First-principles data

cubic STO, ε_[111] = -1.6%, uniaxial by PBE+U => volume 12.3 Å³/atom; vs observed: unstrained SrTiO3 (Pm-3m): volume = 11.91 Å³/atom (diffraction)